First-principles data

When LaBiO₄ (I4₁/a, No. 88) is calculated with GGA-PBEsol, the atomic volume is 15 Å3/atom.
We ran r2SCAN meta-GGA on an Al_Pt[0] center (next to 8 Al and 2 Ir) in IrPt₂CuAl₈ (C222, No. 21) (36 atoms per supercell, pure elements as reference) and found that its ΔEf is 1.5 eV.
When MgSc₂Pd₃ (P4/mmm, No. 123) is calculated with vdW-DF2, the DOS within ~0.4 eV of EF is 0.596 states/eV per atom.
We ran r2SCAN meta-GGA on Mg₃La₃AuIn₂ (P6̄2m, No. 189) and found that its atomic volume is 28 Å3/atom.
When HfTiPt3Ni3 (Fmmm) is calculated with MACE-MPA-0 (machine-learned potential), the atomic volume is 14 Å3/atom.
We ran PET-OMAD-S (machine-learned potential) on ordered Sn₀.₆Si₀.₁Ge₀.₃ (R3m, No. 160) and found that its atomic volume is 29 Å3/atom.
When the (001) surface of Ca2AgIn (Pmma) (10.5 Å film) is calculated with WC (remark: doubtful: it includes the strain energy of another functional's geometry), the surface energy is 0.8 J m-2.
We ran PBEsol+D3 on β-NaS (P63/mmc) and found that its atomic volume is 21 Å3/atom. Experiment gives NaS (R-3m) a volume of 26.23 Å³/atom (diffraction).
We ran PET-OMat-S (machine-learned potential) on Fe₂Co₃Ge (P3̄m1, No. 164) and found that its lowest ω_opt(Γ) (< 0 if imaginary) is 85.86 1/cm.
We ran HSE06 hybrid DFT on a neutral S vacancy (site 2 of 5) in Cd8S7Se (Pmm2) (32-atom cell) and found that its calculated maximum bandgap in the neighbourhood of the Fermi energy is 2.006 eV and its calculated occupied-unoccupied gap is 2.006 eV.
When the (110) surface of Mg2ZnN2 (I4/mmm) (6.6 Å film) is calculated with r²SCAN+D3(BJ)-ATM, the surface energy is 0.9 J m-2.
We ran PET-MAD-S 1.6 (machine-learned potential) on Ti2Ir5Rh (I4/mmm) and found that its shear modulus (VRH average) is 172.1 GPa, its isotropic Young's modulus in the Voigt–Reuss–Hill (VRH) scheme is 421.1 GPa, its highest zone-center phonon frequency of the computed cell is 226.1 1/cm, its alloy formation enthalpy from the Pm3̄m parent compounds TiIr₃ and TiRh₃ is -2.160 meV/atom, its Poisson's ratio (Hill) is 0.223 and its isotropic aggregate VP is 5.353 km s⁻¹.